DFT results

Formula & Space group & Case & Method & Formation energy per atom [eV/atom] & experiment \\
\hline
HfGeTe₃ & C2/m & - & r2SCAN+rVV10 & -0.6 & - \\
AcNaGeS₄ & P2₁ & - & DFT (r2SCAN) & -1.5 & - \\
Li₅H & R3̄m & - & DFT (r2SCAN) & -0.1 & - \\
PdCs₂H₂ & I4/mmm & - & DFT-PBEsol & -0.2 & - \\
CaCoSi2 & Cmcm & - & DFT-PBEsol & -0.6 & - \\
GaOCl & Pca2₁ & - & r2SCAN+rVV10 & -1.8 & - \\
Cr₂ZrH₄ & I4₁/a & - & DFT (r2SCAN) & -0.2 & - \\
BiTeI & P3̄m1 & - & r2SCAN+rVV10 & -0.4 & BiTeI (P3m1): formation enthalpy -82.58 kJ/mol (298 K, EMF data of Aliev and Babanly 2008) \\
YRu2 & P63/mmc & - & DFT-PBE & -0.3 & - \\
CuLa₂ & C2/m & - & DFT-PBEsol & -0.1 & - \\
Ba2CdCl6 & P-62m & - & r2SCAN+rVV10 & -2.4 & - \\
TeI & R3̄m & - & optB86b-vdW & -0.1 & TeI (α, P-1): formation enthalpy -7.95 kJ/mol (298.15 K, vapour pressure) \\
LaAs2O4I & Amm2 & - & r2SCAN+rVV10 & -2.0 & - \\
MgS₂C₂N₂ & P2₁/c & - & DFT (r2SCAN) & -0.2 & - \\
SrAlGe & P63/mmc & - & DFT-PBEsol & -0.5 & - \\
Sn₃Sb₂Te₃ & P4/mmm & - & DFT-PBE & -0.2 & - \\
Zr₂Si₃Te & Cmcm & - & r2SCAN+rVV10 & -0.8 & - \\
MoAuKO₄ & Cmcm & - & r2SCAN+rVV10 & -1.6 & - \\
Mg2ZnTeO6 & R3 & - & hybrid DFT (HSE06) & -1.9 & - \\
LiLaAl2 & Fm-3m & - & DFT (r2SCAN) & -0.2 & - \\
Ga₃Mg₁₄Sr₂ & R3̄m & - & DFT-PBEsol & -0.1 & - \\
InLi₆Sb & P4/mmm & - & DFT (r2SCAN) & -0.5 & - \\
HfBiH & P4/nmm & - & rev-vdW-DF2 & -0.3 & - \\
CaBaAs₂O₇ & P1̄ & - & r2SCAN+rVV10 & -2.3 & - \\
LiSb₂Te & P4/mmm & - & r2SCAN+rVV10 & -0.1 & - \\
β-AlNaO₂ & - & - & DFT (r2SCAN) & -2.8 & formation enthalpy -1133.1 kJ/mol, or -2.9359 eV/atom (298 K) \\
La3NS3 & Pnma & - & DFT (r2SCAN) & -2.3 & - \\
ZnLa₂SiO₆ & R3̄ & - & DFT (r2SCAN) & -3.1 & - \\
AuK₂ & I4/mmm & - & r2SCAN+rVV10 & -0.2 & - \\
WO₃ & P6₃/m & - & DFT (r2SCAN) & -2.2 & WO3 (monoclinic, P21/c): formation enthalpy -842.7 kJ/mol, or -2.184 eV/atom (298 K) \\
BeTiB & P6̄m2 & non-spin-polarized & DFT (r2SCAN) & -0.6 & - \\
LaNi4Si & P-6m2 & - & DFT (r2SCAN) & -0.4 & - \\